crystal; space group; case; theory; remark; result; measured
orthorhombic CoScSi; Pnma; (010)-oriented surface, 7.9 Å thin film; r2SCAN; -; work function Φ 4.17 eV; -
monoclinic ordered Si0.5Ge0.5; P2_1/m; neutral vacancy on the Ge sublattice (V_Ge) (next to 3 Ge and 1 Si), biaxial ε∥ = +2% in (001) ({110} in cubic indices), 64 atoms/cell; PBEsol; -; computed E_LUMO − E_HOMO 0.000 eV; -
skutterudite Os4LaAs12; -; neutral Os-on-As antisite defect (Os_As), pure-element reservoirs, 34-atom supercell; MACE-MPA-0 (machine-learned potential); -; formation energy E_f 2.85 eV; -
BiIn; -; slab model of the (100) surface, thickness t ≈ 7 Å; optB88-vdW; -; density of electronic states g(E) within roughly 0.2 eV on either side of the Fermi level 0.616 states/eV per atom; -
monoclinic PtNiAs4; P2_1/c; -; PBE; -; "polycrystalline transverse sound velocity 2.816 km/s; Debye temperature derived from elastic moduli 358.5 K"; -
ZrGeO4; I41/a; (001) surface, 7.9 Å film; HSE06; -; CBM depth below vacuum 3.07 eV; -
tetragonal RbCsClI; P4mm; neutral vacancy on the Rb sublattice (V_Rb), pure-element reservoirs, 32-atom supercell; PBE; -; formation energy E_f 4.13 eV; -
orthorhombic ordered TiSi0.5Ge0.5; Cmmm; -; PBEsol; -; formation energy -0.57 eV per atom; -
cubic NbTaK2O6; Fm-3m; neutral O self-interstitial (O_i), 30-atom simulation cell; PBE; -; "computed largest energy gap near the Fermi level 1.081 eV; computed E_LUMO − E_HOMO 1.081 eV"; undoped KTa0.5Nb0.5O3 (alloy): band gap = 3.6 eV
cubic NaKSe; F-43m; (110)-oriented surface, 10.3 Å thin film; PBE+D3(BJ); -; ionisation energy 3.47 eV; -
tetragonal Mn2Sb; P4/nmm; -; PBEsol; not the ground state; net magnetization 1.57 μ_B/atom; net moment = 0.58 μB/atom (roughly, on a bulk sample)
trigonal Pt2S2SeTe; P3m1; two-dimensional structure, 3-layer; PBE+D3(BJ); -; "mean distance to the closest neighbouring atom 2.496 Å; vertical height h between the lowest and highest atoms 26.85 Å; average interlayer spacing 9.621 Å"; -